Computed values

According to DFT (PBE), Zr2V3N5 (space group R-3m) (-0.75% uniaxial strain along [0001]) has a magnetic moment per atom of 0.0 μ_B/atom.
At the DFT (PBE) level, monoclinic Ag2PbO2 (space group C2/c, no. 15) (remark: doubtful) shows a harmonic mean of the directional hole effective masses of 1.050 m0.
According to GFN1-xTB (tight binding), orthorhombic AlB3N4 (space group Imm2, no. 44) (remark: doubtful: it relaxed to a cell whose proportions differ from the given one's by over 8%) has a mean atomic volume of 12 A^3/atom.
According to PBE+U, monoclinic TaNb2VO10 (space group Pm, no. 6) (at 6 GPa) has an effective mass of electrons of 1.09 m0.
Measurements on SiC (cubic, F-43m) find a smallest direct gap of 6.0 eV (300 K). According to PBE0+D3(BJ)-ATM, 2H-SiC (started as wurtzite) has a calculated direct band gap of 5.794 eV.
According to DFT (PBEsol), hexagonal Au2Ag (space group P6_3/mmc, no. 194) has a mass density of 16.21 g/cm³, an average nearest-neighbor distance ⟨dNN⟩ of 2.705 Å, an a of 4.640 Å, a c-axis lattice parameter of 5.514 Å and a mean Ag-site bond distance (CN = 11) of 2.875 Å.
At the Tersoff (force field) level, SiGe5 (space group I-4m2) (at 4.5 GPa) shows a min. optical phonon freq. at Γ (imag. as negative) of 130.2 1/cm.
According to DFT (PBEsol), cubic Li2PdGa (space group F-43m, no. 216) has a mean atomic volume of 14 A^3/atom.
When unstrained NiS (R3m) is measured, the volume is 13.96 Å³/atom (diffraction). According to revPBE, cubic NiS (space group Fm-3m, no. 225) (-0.5% biaxial strain in the (001) plane) has a mean atomic volume of 13 A^3/atom.
At the DFT (PBE) level, hexagonal Rh3Co2B2C2 (space group P6_3/mmc, no. 194) shows a formation energy from the elements of 0.1 eV per atom.
At the r²SCANh level, monoclinic Rb2SrSnBr6 (space group P2_1/c, no. 14) shows a calculated bandgap of 2.5 eV.
According to PET-OMat-S (machine-learned potential), monoclinic TaW4Ge3Si7 (space group Cm, no. 8) has a formation energy from the elements of -0.2 eV per atom.